DFT results

According to r²SCAN, AgAuCd2 (Fm-3m, no. 225) has a volume of 18.7 Å³ per atom. Measurements on it find a volume of 18.35 Å³/atom (diffraction). According to MACE-MPA-0+D3(BJ) (machine-learned potential), ordered Mg0.25Zn0.75Te (P-43m, no. 215) (biaxial ε_∥ = +1.5%, (110) plane) has a volume of 30.3 Å³ per atom. According to r²SCAN, zinc sulfide (P42/mnm, no. 136) has a volume of 20.6 Å³ per atom. Experimentally, ZnS (8-layer polytype, P63mc) has a volume of 19.71 Å³/atom (diffraction). According to PET-MAD-S 1.6 (machine-learned potential), Mg6Ni3RhCo2 (Immm, no. 71) (biaxial ε_∥ = -1%, (001) plane) has a volume of 13.4 Å³ per atom. According to GGA-PBEsol, AgMgCsS2 (Cmme, no. 67) (biaxial ε_∥ = -1.5%, (010) plane) has a volume of 25.9 Å³ per atom. According to r²SCAN, Al4GaInP2As4 (Cm, no. 8) (biaxial ε_∥ = +1%, (100) plane) has a volume of 23.2 Å³ per atom. At the r²SCAN level, AlB2 (P6/mmm) (+0.5% uniaxial strain along [0001]) shows a volume of 8.5 Å³ per atom. According to GGA-PBEsol, RuInAs (P-62m, no. 189) has a volume of 17.2 Å³ per atom. At the SOGGA11 level, ordered Mg0.25Cd0.25Zn0.5 (I-4m2, no. 119) shows a volume of 19.5 Å³ per atom. According to HSE06, CuPt6Sb (Fm-3m, no. 225) has a volume of 15.4 Å³ per atom. According to N12, AlZn3Mg2 (R-3m, no. 166) (biaxial ε_∥ = -0.8%, (0001) plane) has a volume of 16.6 Å³ per atom. At the HISS level, Ga4C3 (R-3m) (-1.6% biaxial strain in the (0001) plane) shows a volume of 11.8 Å³ per atom. At the r²SCAN level, InZnAsTe (R3m, no. 160) shows a volume of 28.6 Å³ per atom. At the GGA-PBEsol level, In2CdSiAs3P (Cm, no. 8) shows a volume of 25.1 Å³ per atom. At the PET-OMat-S (machine-learned potential) level, ordered InP0.5Sb0.5 (I-42d, no. 122) shows a volume of 31.1 Å³ per atom. At the r²SCAN+D3(BJ) level, NbCsF3 (Pm-3m, no. 221) shows a volume of 16.6 Å³ per atom. According to SevenNet-0 (machine-learned potential), BiCa2K2As (P4mm, no. 99) has a volume of 37.4 Å³ per atom. At the HSE06 level, Hf2CN4 (P-3m1, no. 164) (-2% uniaxial strain parallel to [0001]) shows a volume of 12.0 Å³ per atom. According to SevenNet-0 (machine-learned potential), InSc3Cd2O8 (R-3m, no. 166) (biaxial ε_∥ = -1.2%, (0001) plane) has a volume of 13.5 Å³ per atom. According to rVV10, vanadium ditelluride (P-6m2, no. 187) (biaxial ε_∥ = -1%, (0001) plane) has a volume of 27.1 Å³ per atom. Experiment gives unstrained VTe2 (C2/m) a volume of 24.47 Å³/atom (diffraction). At the GGA-PBEsol level, KBr2 (R-3m, no. 166) shows a volume of 43.9 Å³ per atom. According to HSE06, MgTi4C2P (P-6m2, no. 187) has a volume of 13.9 Å³ per atom. At the LDA level, Al2Co (Fm-3m, no. 225) shows a volume of 14.3 Å³ per atom. According to HSE06, HgNa2GeSe4 (I-42m, no. 121) has a volume of 24.9 Å³ per atom.